Formula; Space group; System; Theory; Mean atomic volume [Å^3/atom]; experiment
V; Im-3m; at 2.5 GPa; GGA-PBEsol; 12.8; V (Im-3m) at ambient pressure: volume = 13.88 Å³/atom (diffraction)
η-MgZn2; P63/mmc; -; r²SCAN; 16.0; volume = 16.23 Å³/atom (diffraction)